Simulation summary

| Compound | Symmetry | Case | Functional | Remark | Result | lab value |
|---|---|---|---|---|---|---|
| MgZn$_{5}$Sb$_{4}$ | P-42m, No. 111 | at 4.5 GPa | DFT (LDA) | doubtful | electronic density of states near the Fermi level (within about 0.2 eV) 0.176 states/eV per atom | - |
| Ta$_{3}$W$_{3}$N$_{4}$ | P4mm, No. 99 | +2.25% uniaxial strain along [001], other dimensions held | r2SCAN+rVV10 | - | electronic density of states near the Fermi level (within about 0.2 eV) 0.256 states/eV per atom | - |
| CoAgSi$_{2}$ | Pmc2$_{1}$, No. 26 | - | MACE-MPA-0 (machine-learned potential) | doubtful: it relaxed to a cell whose proportions differ from the given one's by over 8% | formation energy per atom -0.10 eV atom⁻¹ | - |
| L10 FeNi | P4/mmm | -1% biaxial strain in the (001) plane | DFT (r2SCAN) | - | electronic density of states near the Fermi level (within about 0.2 eV) 0.545 states/eV per atom; average electron speed at the Fermi level 5.581 10⁵ m/s; spin polarisation of the electronic states near the Fermi level -49.47 %; maximum local spin moment 2.815 μ_B | unstrained Fe0.5Ni0.5 (alloy, Fm-3m): ordered moment = 2.54 μB (single crystal, for Fe, 300 K, disordered, neutron scattering) |
| CdSn$_{4}$SeTe$_{4}$ | I4mm, No. 107 | - | hybrid DFT (HSE06) | - | computed bandgap 0.00 eV | - |
| cesium tetrachloromercurate | P2$_{1}$, No. 4 | -0.8% biaxial strain in the (010) plane | HSE06@PBE | - | computed minimum direct energy gap 4.380 eV | - |
| ZnO | R-3m | on the lattice of NiO | MACE-MPA-0 (machine-learned potential) | - | longitudinal sound speed in the polycrystalline material 7.027 km s⁻¹; S-wave velocity of the polycrystalline material 3.392 km s⁻¹; Debye temperature from elastic constants 534.2 K | unstrained ZnO (P63mc): longitudinal speed of sound = 6.33 km/s, Debye temperature = 416 K; unstrained ZnO (wurtzite, P63mc): transverse speed of sound = 2945 m/s, or 2.945 km/s |
| wurtzite magnesium oxide | P6$_{3}$mc, No. 186 | +3% biaxial strain in the (11-20) plane | GW (G₀W₀@PBE) | - | computed bandgap 5.55 eV | unstrained MgO (magnesia, Fm-3m): band gap = 7.8 eV |
| Al$_{3}$N$_{2}$Sb | P3m1, No. 156 | - | DFT (r2SCAN) | - | electronic density of states near the Fermi level (within about 0.2 eV) 0.180 states/eV per atom | - |
| LaGa$_{2}$ | P6/mmm, No. 191 | - | PW91 | - | average volume per atom 24.3 Å³/atom | volume = 23.71 Å³/atom (diffraction) |
| AlB3N3P | P3m1 | at 1.5 GPa | GFN1-xTB (tight binding) | - | computed bandgap 0.00 eV | - |
| LiCr$_{2}$InF$_{8}$ | I422, No. 97 | +2.4% biaxial strain in the (001) plane | DFT (PBE) | - | average electron effective mass 0.74 m_e | - |